Simulation summary

Task: estimate the vdW-DF3-opt1 result for Nb4W2SiGe3 (space group Amm2, orthorhombic).
Answer: cell volume per atom 15.8 A^3/atom

Task: estimate the HSE result for Ba5P4 (space group Cmce, orthorhombic).
Answer: cell volume per atom 32.7 A^3/atom
When Ba5P4 (Pnma) is measured, the volume is 32.10 Å³/atom (diffraction).

Q: What does PET-OMat-S (machine-learned potential) give for wolframite-type FeMoO4 (space group P2/c)?
A: The cell volume per atom is 11.6 A^3/atom.

Q: What does BLYP give for caesium calcium bromide (space group Cmcm, orthorhombic)?
A: The cell volume per atom is 39.7 A^3/atom.

Task: estimate the MACE-MPA-0 (machine-learned potential) result for Zr8NbMoGa6 (space group I-42m, tetragonal).
Answer: cell volume per atom 19.0 A^3/atom

Task: estimate the GGA-PBEsol result for ScAlTa2O8 (space group Cmmm, orthorhombic).
Answer: cell volume per atom 11.0 A^3/atom

Q: What does r²SCAN give for Co2IrCu3Al3 (space group Fmm2, orthorhombic)?
A: The cell volume per atom is 12.1 A^3/atom.

Q: What does GGA-PBEsol give for SrSeV2O8 (space group C2/m, monoclinic)?
A: The cell volume per atom is 14.5 A^3/atom.